Calculated properties

Mg4Zr3 in R-3m / r2SCAN, from the optical spectrum / ωp,intra 3.83 eV
schafarzikite-type ZnSb2O4 / derived from HSE06, and from the Bethe-Salpeter equation (on r2SCAN's bands, from G0W0's gap), with any spin-orbit correction / lowest bright exciton energy (incl. any SOC shift) 4.02 eV
orthorhombic SrTlCl3 in Cmcm / HSE06 with spin-orbit coupling where it matters, over all directions / effective mass of electrons 0.65 m₀
triclinic Na2LiMnCO7P in P1 / HSE06, on the structure from r2SCAN+U / ε_inf 2.47
rock-salt BaO in Fm-3m / PBE0 / theoretical energy band gap 4.03 eV [measured: band gap = 3.98 eV (NaCl structure, 2 K, direct, at X)]
trigonal V2N(01-11) surface in P-3m1 / r²SCAN / surface energy γ 2.02 J/m^2
trigonal SnInSb(0001) surface in P3m1 / r2SCAN+rVV10 / surface energy γ 0.60 J/m^2
trigonal BiCaKCl6 in P-31c / HSE06 / theoretical minimum direct energy gap 5.27 eV / mass per unit volume 2.76 g/cc / energy above the lowest-energy combination of other phases -12 meV/atom
orthorhombic V2Zn3O8 in Cmce / HSE06 / theoretical energy band gap 4.33 eV [measured: band gap = 2.96 eV (powder, UV-vis absorption edge with integrating sphere)]
orthorhombic YGe2(010) surface in Cmmm / r²SCAN / surface energy γ 0.58 J/m^2
hexagonal Fe3GeTe2 in P63/mmc / r²SCAN / rigidity modulus 17 GPa / Young's modulus 44 GPa
tetragonal NiUAs2 in P4/nmm / r²SCAN / formation energy per atom -0.77 eV per atom
NiAs-type FeSb / r²SCAN / mass per unit volume 7.99 g/cc / energy above the lowest-energy combination of other phases 90 meV/atom / atomization energy per atom 3.52 eV per atom / DOS at the Fermi level 0.51 per eV per atom [measured: density = 8.05 g/cm³ (hexagonal, X-ray diffraction)]
orthorhombic AlLuO3 in Pnma / r2SCAN, averaged at 300 K, over all directions / average effective mass of holes 3.44 m₀
LiBO2 in I-42d / strained cells' stresses (r2SCAN) / longitudinal modulus used as AMSET input 333 GPa
chalcopyrite AgAlSe2 in I-42d / HSE06 / HSE06 lattice thermal conductivity in the a direction at 300 K from the phonon BTE 1.23 W/(m·K) / HSE06-BTE κl ∥ b at 300 K 1.23 W/(m·K) / c-axis lattice thermal conductivity at 300 K from the Boltzmann transport equation with HSE06 1.04 W/(m·K) / cutoff MFP giving half of the total lattice thermal conductivity at 300 K by the BTE with the HSE06 hybrid functional 33.3 nm / average isotopically pure lattice thermal conductivity at 300 K (BTE, HSE06) 1.17 W/(m·K) / fractional four-phonon scattering rate Γ4/Γ_tot of heat-carrying phonons at 300 K from the HSE06 Boltzmann transport equation (BTE) 26.6 %
tetragonal SnIn2CdAs4 in I-42m / r2SCANh / theoretical minimum direct energy gap 0.44 eV / mass per unit volume 5.60 g/cc / energy above the lowest-energy combination of other phases 1 meV/atom
orthorhombic AgCu7 in Pmmm / Meep, on r2SCAN / dense L/S contrast of the mask 94.5 % / mask's best-focus shift between two pitches 12.7 nm
orthorhombic CdPtCa(100) surface in Pnma / r²SCAN / surface energy γ 0.96 J/m^2
orthorhombic Cu2SiS3 in Cmc21 / DD-RSH-CAM with spin-orbit coupling / theoretical bandgap difference (lowest direct − fundamental, DD-RSH-CAM) 0.26 eV
tetragonal Be2Ho2SiO7 in P-421m / HSE06 (remark: 4f levels left out) / theoretical minimum direct energy gap 6.92 eV
trigonal Ge3TeSe2 in P3m1 / r2SCANh / atomic volume 25.2 Å3/atom
Y2ZrN3 in Immm / isotropic Eliashberg theory in r2SCAN / superconducting Tc within the isotropic approximation to Eliashberg theory 0.9 K
tetragonal RhZr10Sb5 in I422 / Ziman's formula (on r2SCAN's electron-phonon coupling, with PBEsol's spin-orbit correction) / d ln ρe-ph/dT at T = 300 K (r2SCAN, SOC-corrected where applicable) 0.353 % per K